DFT results

CsSbSe$_{2}$ [P2$_{1}$/c] | BLYP | energy of formation -0.7 eV per atom
Cr$_{2}$MgO$_{4}$ [Fd$\bar{3}$m] | rev-vdW-DF2 | energy of formation -2.4 eV per atom [measured: formation enthalpy -1784 kJ/mol (298.15 K, assessed experimental thermochemistry)]
VPbO$_{3}$Cl [Pnma] | MS2 | energy of formation -1.9 eV per atom
Sb5O7I [P21/c] | revPBE (remark: it relaxed far from the starting structure) | energy of formation -1.1 eV per atom
LuAg2 [I4/mmm] | rev-vdW-DF2 | energy of formation -0.3 eV per atom
Os$_{2}$RbO$_{6}$ β-pyrochlore | r²SCAN | energy of formation -1.3 eV per atom
CuSO4 [Pnma] | SCAN | energy of formation -1.3 eV per atom [measured: formation enthalpy -184.36 kcal/mol, or -1.3324 eV/atom (chalcocyanite)]
LuPd3 [Pm-3m] | BLYP | energy of formation -0.9 eV per atom
ZnBaOS [Cmcm] | MS2 | energy of formation -1.9 eV per atom
InCl$_{3}$ [C2/m] | PBE0 | energy of formation -1.3 eV per atom [measured: formation enthalpy -537 kJ/mol (298 K)]
B2 MgY [Pm$\bar{3}$m] | r2SCAN+rVV10 | energy of formation -0.1 eV per atom [measured: formation enthalpy -25.2 kJ/mol (powder)]
berthierite (FeSb$_{2}$S$_{4}$) | RPBE | energy of formation -0.2 eV per atom [measured: formation enthalpy -256.2 kJ/mol (298.15 K, critical compilation of equilibrium and calorimetric data)]
PtTe [R$\bar{3}$m] | SCAN | energy of formation -0.5 eV per atom
beta-Ga$_{2}$Se$_{3}$ | revPBE+D3 | energy of formation -0.6 eV per atom [measured: Ga2Se3 (cubic, F-43m): formation enthalpy -408.8 kJ/mol (298 K)]
alpha-GeTe [R3m] | revTPSS | energy of formation -0.1 eV per atom [measured: formation enthalpy -49.5 kJ/mol (powder, 298 K)]
wüstite (FeO) | revTPSS | energy of formation -0.9 eV per atom [measured: formation enthalpy -272 kJ/mol]